Experimentally, CaSi2 (P-3m1) has a volume of 22.25 Å³/atom (diffraction). At the vdW-DF level, CaSi2 [Fm-3m] shows a mean atomic volume of 26 Å^3/atom.